PdC10N2H10Cl2 (space group P-1); r2SCAN+rVV10; Pugh's ratio B/G: 2.57; longitudinal acoustic velocity: 3.16 km/s; shear wave velocity: 1.60 km/s; Debye velocity: 1.79 km/s; Debye characteristic temperature: 241 K; κph,min: 0.72 W/(m K)
Pt2CuZn6 (space group C2/m); r2SCAN meta-GGA (remark: metallic, and in good metals electrons carry most of the heat); Pugh's ratio B/G: 3.13; longitudinal acoustic velocity: 4.27 km/s; shear wave velocity: 2.02 km/s; Debye velocity: 2.27 km/s; Debye characteristic temperature: 283 K; κph,min: 0.81 W/(m K)
LiNbRhIn (space group F-43m); r2SCAN meta-GGA; Pugh's ratio B/G: 2.13; longitudinal acoustic velocity: 5.38 km/s; shear wave velocity: 2.89 km/s; Debye velocity: 3.23 km/s; Debye characteristic temperature: 383 K; κph,min: 0.99 W/(m K)
C4H6CuN8 (space group P21/c); r2SCAN+rVV10; Pugh's ratio B/G: 2.32; longitudinal acoustic velocity: 3.89 km/s; shear wave velocity: 2.03 km/s; Debye velocity: 2.28 km/s; Debye characteristic temperature: 307 K; κph,min: 0.91 W/(m K)
Ca4MgZn5 (space group P4/mmm); r2SCAN meta-GGA (remark: metallic, and in good metals electrons carry most of the heat); Pugh's ratio B/G: 1.62; longitudinal acoustic velocity: 4.38 km/s; shear wave velocity: 2.55 km/s; Debye velocity: 2.83 km/s; Debye characteristic temperature: 297 K; κph,min: 0.65 W/(m K)
Mg9In2Sn (space group P4/mmm); r2SCAN meta-GGA (remark: metallic, and in good metals electrons carry most of the heat); Pugh's ratio B/G: 1.90; longitudinal acoustic velocity: 4.68 km/s; shear wave velocity: 2.60 km/s; Debye velocity: 2.90 km/s; Debye characteristic temperature: 307 K; κph,min: 0.70 W/(m K)
ZrNb5 (space group Cmmm); r2SCAN meta-GGA (remark: metallic, and in good metals electrons carry most of the heat); Pugh's ratio B/G: 6.15; longitudinal acoustic velocity: 4.77 km/s; shear wave velocity: 1.74 km/s; Debye velocity: 1.98 km/s; Debye characteristic temperature: 222 K; κph,min: 0.65 W/(m K)
C11H10ClCuN3O2 (space group P-1); r2SCAN+rVV10; Pugh's ratio B/G: 2.25; longitudinal acoustic velocity: 3.73 km/s; shear wave velocity: 1.97 km/s; Debye velocity: 2.20 km/s; Debye characteristic temperature: 306 K; κph,min: 0.93 W/(m K)
AgTeF6 (space group P-31c); r2SCAN meta-GGA (remark: metallic, and in good metals electrons carry most of the heat); Pugh's ratio B/G: 0.84; longitudinal acoustic velocity: 2.00 km/s; shear wave velocity: 1.36 km/s; Debye velocity: 1.48 km/s; Debye characteristic temperature: 168 K; κph,min: 0.38 W/(m K)
Ca2NiRhSn4 (space group Amm2); r2SCAN meta-GGA (remark: metallic, and in good metals electrons carry most of the heat); Pugh's ratio B/G: 1.90; longitudinal acoustic velocity: 4.17 km/s; shear wave velocity: 2.32 km/s; Debye velocity: 2.58 km/s; Debye characteristic temperature: 275 K; κph,min: 0.63 W/(m K)
Sr2Pd6Sb (space group C2/m); r2SCAN meta-GGA (remark: metallic, and in good metals electrons carry most of the heat); Pugh's ratio B/G: 3.40; longitudinal acoustic velocity: 3.97 km/s; shear wave velocity: 1.83 km/s; Debye velocity: 2.06 km/s; Debye characteristic temperature: 225 K; κph,min: 0.57 W/(m K)
Sr2RhF7 (space group P21/c); r2SCAN meta-GGA; Pugh's ratio B/G: 2.79; longitudinal acoustic velocity: 4.48 km/s; shear wave velocity: 2.20 km/s; Debye velocity: 2.47 km/s; Debye characteristic temperature: 307 K; κph,min: 0.86 W/(m K)
MnCu4Zn3 (space group R-3m); r2SCAN meta-GGA (remark: metallic, and in good metals electrons carry most of the heat); Pugh's ratio B/G: 3.37; longitudinal acoustic velocity: 4.65 km/s; shear wave velocity: 2.14 km/s; Debye velocity: 2.41 km/s; Debye characteristic temperature: 309 K; κph,min: 0.92 W/(m K)
Sr2PdIn2Sn4 (space group I4/mmm); r2SCAN meta-GGA (remark: metallic, and in good metals electrons carry most of the heat); Pugh's ratio B/G: 4.21; longitudinal acoustic velocity: 3.19 km/s; shear wave velocity: 1.35 km/s; Debye velocity: 1.53 km/s; Debye characteristic temperature: 151 K; κph,min: 0.36 W/(m K)
Y2CoPt (space group Pmc21); r2SCAN meta-GGA (remark: metallic, and in good metals electrons carry most of the heat); Pugh's ratio B/G: 2.78; longitudinal acoustic velocity: 3.87 km/s; shear wave velocity: 1.91 km/s; Debye velocity: 2.15 km/s; Debye characteristic temperature: 229 K; κph,min: 0.55 W/(m K)
ZnMnSnO4 (space group Imma); r2SCAN+U; Pugh's ratio B/G: 2.43; longitudinal acoustic velocity: 6.28 km/s; shear wave velocity: 3.24 km/s; Debye velocity: 3.63 km/s; Debye characteristic temperature: 471 K; κph,min: 1.4 W/(m K)
BaCuScSeS2 (space group Cmcm); r2SCAN meta-GGA; Pugh's ratio B/G: 3.00; longitudinal acoustic velocity: 4.18 km/s; shear wave velocity: 2.01 km/s; Debye velocity: 2.26 km/s; Debye characteristic temperature: 238 K; κph,min: 0.57 W/(m K)
Ti8FeCu3 (space group P4/mmm); r2SCAN meta-GGA (remark: metallic, and in good metals electrons carry most of the heat); Pugh's ratio B/G: 2.18; longitudinal acoustic velocity: 6.21 km/s; shear wave velocity: 3.31 km/s; Debye velocity: 3.70 km/s; Debye characteristic temperature: 447 K; κph,min: 1.2 W/(m K)
GaSn2Ge (space group I-42d); r2SCAN meta-GGA (remark: metallic, and in good metals electrons carry most of the heat); Pugh's ratio B/G: 4.04; longitudinal acoustic velocity: 3.44 km/s; shear wave velocity: 1.48 km/s; Debye velocity: 1.68 km/s; Debye characteristic temperature: 163 K; κph,min: 0.38 W/(m K)
niobium nitride (NbN) (space group I41md); r2SCAN meta-GGA; Pugh's ratio B/G: 1.35; longitudinal acoustic velocity: 8.97 km/s; shear wave velocity: 5.47 km/s; Debye velocity: 6.05 km/s; Debye characteristic temperature: 813 K; κph,min: 2.3 W/(m K) [experiment: NbN (hexagonal epsilon-NbN, P63/mmc): longitudinal speed of sound 8.77 km/s (ceramic, 300 K, ultrasonic interferometry), transverse speed of sound 4.91 km/s (ceramic, 300 K, ultrasonic interferometry); NbN (phase not stated): Debye temperature 309 K]
GaZr4S8 (space group R-3m); r2SCAN+rVV10 (remark: metallic, and in good metals electrons carry most of the heat); Pugh's ratio B/G: 0.86; longitudinal acoustic velocity: 4.14 km/s; shear wave velocity: 2.79 km/s; Debye velocity: 3.05 km/s; Debye characteristic temperature: 319 K; κph,min: 0.67 W/(m K)
Y2AsP (space group P4/mmm); r2SCAN meta-GGA (remark: metallic, and in good metals electrons carry most of the heat); Pugh's ratio B/G: 1.41; longitudinal acoustic velocity: 5.80 km/s; shear wave velocity: 3.51 km/s; Debye velocity: 3.88 km/s; Debye characteristic temperature: 401 K; κph,min: 0.86 W/(m K)
Y6ZnAl5 (space group Cmmm); r2SCAN meta-GGA (remark: metallic, and in good metals electrons carry most of the heat); Pugh's ratio B/G: 1.65; longitudinal acoustic velocity: 5.25 km/s; shear wave velocity: 3.04 km/s; Debye velocity: 3.37 km/s; Debye characteristic temperature: 352 K; κph,min: 0.77 W/(m K)
Mg8IrAu2 (space group C2/m); r2SCAN meta-GGA (remark: metallic, and in good metals electrons carry most of the heat); Pugh's ratio B/G: 2.17; longitudinal acoustic velocity: 4.10 km/s; shear wave velocity: 2.19 km/s; Debye velocity: 2.45 km/s; Debye characteristic temperature: 274 K; κph,min: 0.67 W/(m K)
LaMgPt2 (space group R-3m); r2SCAN meta-GGA (remark: metallic, and in good metals electrons carry most of the heat); Pugh's ratio B/G: 2.62; longitudinal acoustic velocity: 3.65 km/s; shear wave velocity: 1.83 km/s; Debye velocity: 2.06 km/s; Debye characteristic temperature: 220 K; κph,min: 0.53 W/(m K)
InTaO4 (space group C2/m); r2SCAN meta-GGA; Pugh's ratio B/G: 3.60; longitudinal acoustic velocity: 5.87 km/s; shear wave velocity: 2.65 km/s; Debye velocity: 2.98 km/s; Debye characteristic temperature: 366 K; κph,min: 1.1 W/(m K)
LaMoON2 (space group P21/c); r2SCAN meta-GGA (remark: metallic, and in good metals electrons carry most of the heat); Pugh's ratio B/G: 2.10; longitudinal acoustic velocity: 6.79 km/s; shear wave velocity: 3.67 km/s; Debye velocity: 4.09 km/s; Debye characteristic temperature: 522 K; κph,min: 1.4 W/(m K)
CuGaTeS (space group I212121); r2SCAN meta-GGA; Pugh's ratio B/G: 2.12; longitudinal acoustic velocity: 4.50 km/s; shear wave velocity: 2.42 km/s; Debye velocity: 2.70 km/s; Debye characteristic temperature: 284 K; κph,min: 0.65 W/(m K)
Sr2CaRhO6 (space group P21/c); r2SCAN meta-GGA; Pugh's ratio B/G: 2.20; longitudinal acoustic velocity: 6.24 km/s; shear wave velocity: 3.32 km/s; Debye velocity: 3.71 km/s; Debye characteristic temperature: 462 K; κph,min: 1.3 W/(m K)
La5MgGa4 (space group P4/mmm); r2SCAN meta-GGA (remark: metallic, and in good metals electrons carry most of the heat); Pugh's ratio B/G: 1.99; longitudinal acoustic velocity: 3.71 km/s; shear wave velocity: 2.04 km/s; Debye velocity: 2.27 km/s; Debye characteristic temperature: 223 K; κph,min: 0.47 W/(m K)
La3PdGa5O14 (space group P321); r2SCAN meta-GGA; Pugh's ratio B/G: 3.10; longitudinal acoustic velocity: 5.82 km/s; shear wave velocity: 2.76 km/s; Debye velocity: 3.11 km/s; Debye characteristic temperature: 392 K; κph,min: 1.1 W/(m K)
SrCaZnIn (space group F-43m); r2SCAN meta-GGA (remark: metallic, and in good metals electrons carry most of the heat); Pugh's ratio B/G: 1.74; longitudinal acoustic velocity: 3.66 km/s; shear wave velocity: 2.09 km/s; Debye velocity: 2.32 km/s; Debye characteristic temperature: 225 K; κph,min: 0.46 W/(m K)